DFT results

DFT (LDA) gives Ba2PCl [R-3m] an average volume per atom of 32.7 Å3/atom. As measured, it has a volume of 35.15 Å³/atom (diffraction).